BaAu5 (P6/mmm): theory against experiment

Superconducting temperature
- calculated, PBEsol + SOC: 0.38 K
- calculated, r2SCAN, by Allen and Dynes formula: 2 K
- calculated, PBEsol + SOC, by Allen and Dynes formula: 0.45 K
- calculated, PBEsol + SOC, by McMillan's formula: 0.44 K
- calculated, r2SCAN, by McMillan's formula: 2 K
- calculated, r²SCAN: 1.8 K
- measured: 0.7 K

Lattice constant a
- calculated, GGA-PBEsol: 5.716 Å
- calculated, DFT-LDA: 5.676 Å
- calculated, r²SCAN: 5.827 Å
- measured: 5.69 Å (CaZn5 type)

Lattice constant c
- calculated, GGA-PBEsol: 4.532 Å
- calculated, r²SCAN: 4.558 Å
- calculated, DFT-LDA: 4.467 Å
- measured: 4.54 Å (CaZn5 type)
- measured: 4.542 Å (diffraction)

Band gap
- calculated, DFT-LDA: 0.00 eV
- calculated, PBEsol+SOC: 0.00 eV
- calculated, r2SCAN+D3(BJ)-ATM: 0.00 eV
- calculated, vdW-DF2: 0.00 eV
- calculated, GGA-PBEsol: 0.00 eV
- calculated, r²SCAN: 0.00 eV
- calculated, HSE: 0.00 eV
- calculated, optPBE-vdW: 0.00 eV
- calculated, revPBE: 0.00 eV
- calculated, rSCAN: 0.00 eV
- calculated, LAK: 0.00 eV
- calculated, r2SCAN+rVV10: 0.00 eV
- calculated, GGA-PBE: 0.00 eV
- calculated, LDA (VWN): 0.00 eV
- measured: 0 eV (a metal, no gap)

Volume
- calculated, DFT-LDA: 20.79 Å³/atom
- calculated, WC: 22.01 Å³/atom
- calculated, MACE-MPA-0 (machine-learned potential): 22.97 Å³/atom
- calculated, vdW-DF2: 25.67 Å³/atom
- calculated, the RPA on the volume (on r2SCAN's orbitals): 21.79 Å³/atom
- calculated, HSE12s: 22.48 Å³/atom
- calculated, PET-OMAD-S (machine-learned potential): 21.39 Å³/atom
- calculated, rSCAN: 22.39 Å³/atom
- calculated, r²SCAN: 22.26 Å³/atom
- calculated, HSE: 22.38 Å³/atom
- calculated, r2SCAN+D3(BJ): 21.89 Å³/atom
- calculated, GGA-PBE: 22.84 Å³/atom
- calculated, GGA-PBEsol: 21.42 Å³/atom
- calculated, r2SCAN+rVV10: 21.78 Å³/atom
- measured: 21.23 Å³/atom (diffraction)